{"formula": "In3Ga5Se5S3", "sg": "P3m1", "case": "external pressure of 3 GPa", "xc": "HSE06+D3(BJ)", "V/N [Å^3/atom]": 23}
{"formula": "Hf3VP4", "sg": "P3m1", "xc": "HISS", "remark": "doubtful", "V/N [Å^3/atom]": 18}
{"formula": "Ti2NiSi2", "sg": "P4/mbm", "xc": "r²SCAN", "V/N [Å^3/atom]": 14}
{"formula": "orthorhombic RuB2", "case": "biaxial ε_∥ = -1%, (100) plane", "xc": "r²SCAN+SOC", "V/N [Å^3/atom]": 9, "experimental value": "unstrained RuB2 (Pmmn): volume 8.97 Å³/atom (diffraction)"}
{"formula": "CuSc2O", "sg": "R3m", "xc": "r²SCAN", "V/N [Å^3/atom]": 15}
{"formula": "Li2SnO3", "sg": "Cmmm", "xc": "SevenNet-0 (machine-learned potential)", "V/N [Å^3/atom]": 11}
{"formula": "BaSr3Pt4Ni4", "sg": "Pmm2", "xc": "r²SCAN", "V/N [Å^3/atom]": 19}
{"formula": "SrS2", "sg": "Immm", "xc": "PBEsol", "V/N [Å^3/atom]": 25}
{"formula": "2H-MoTe2", "xc": "rev-vdW-DF2", "V/N [Å^3/atom]": 26, "experimental value": "volume 24.96 Å³/atom (diffraction)"}
{"formula": "Au3Ge", "sg": "Pm-3m", "xc": "WC", "V/N [Å^3/atom]": 17}
{"formula": "Rb2Te5", "sg": "C2/m", "xc": "PBEsol", "V/N [Å^3/atom]": 38}
{"formula": "ordered InAs0.5Sb0.5", "sg": "Pmm2", "xc": "PET-MAD-S 1.6 (machine-learned potential)", "V/N [Å^3/atom]": 32}
{"formula": "CsYIn2I4Br2", "sg": "P1", "xc": "r²SCAN", "V/N [Å^3/atom]": 47}
{"formula": "LaIrSiO", "sg": "P4/nmm", "xc": "HSEsol", "V/N [Å^3/atom]": 16}
{"formula": "MnSnNi10", "sg": "C2/m", "xc": "MACE-MPA-0 (machine-learned potential)", "V/N [Å^3/atom]": 12}
{"formula": "CuInGeS4", "sg": "I-4", "case": "biaxial ε_∥ = +2%, (100) plane", "xc": "PBEsol", "V/N [Å^3/atom]": 22}
{"formula": "MgZn5O6", "sg": "P-3m1", "case": "+0.5% uniaxial strain along [0001]", "xc": "MACE-MPA-0 (machine-learned potential)", "V/N [Å^3/atom]": 10}
{"formula": "TiRuAl2", "sg": "I-4m2", "xc": "PET-MAD-S 1.6 (machine-learned potential)", "V/N [Å^3/atom]": 14}
{"formula": "TiZrC", "sg": "R-3m", "xc": "SevenNet-0 (machine-learned potential)", "V/N [Å^3/atom]": 15}
{"formula": "Mo2Ru3Ni", "sg": "P3m1", "xc": "HSE06", "V/N [Å^3/atom]": 14}
{"formula": "Sc2GaN3", "sg": "I4/mmm", "case": "external pressure of 6 GPa", "xc": "PBEsol", "V/N [Å^3/atom]": 10}
{"formula": "ordered Sn0.5Ge0.5C", "sg": "Cmmm", "xc": "r²SCAN+D3(BJ)", "V/N [Å^3/atom]": 14}
{"formula": "CoAlF6", "sg": "R-3", "xc": "PBEsol", "V/N [Å^3/atom]": 12}
{"formula": "BeZnSe2", "sg": "P-4m2", "xc": "SOGGA", "V/N [Å^3/atom]": 19}
{"formula": "YRuZn", "sg": "P-6m2", "xc": "PBEsol", "V/N [Å^3/atom]": 19}
{"formula": "Nb3AsN", "sg": "Pm-3m", "xc": "r²SCAN+D3(BJ)-ATM+SOC", "V/N [Å^3/atom]": 15}
{"formula": "Nb2Mo", "sg": "I4/mmm", "xc": "r²SCAN", "V/N [Å^3/atom]": 17}
{"formula": "SrCaAu2Zn", "sg": "Imm2", "case": "+2% uniaxial strain along [001]", "xc": "r²SCAN", "V/N [Å^3/atom]": 25}
{"formula": "PbAu2ZnGa", "sg": "P3m1", "xc": "vdW-DF2", "remark": "doubtful: it relaxed to a cell whose proportions differ from the given one's by over 8%", "V/N [Å^3/atom]": 26}
{"formula": "Fr2KScBr2Cl4", "sg": "I4/mmm", "xc": "AM05", "V/N [Å^3/atom]": 36}
{"formula": "LuHBr2", "sg": "P6_3/mmc", "xc": "LDA+U", "V/N [Å^3/atom]": 20}
{"formula": "ordered Cd0.5Hg0.5Te", "sg": "R3m", "xc": "HISS", "V/N [Å^3/atom]": 35}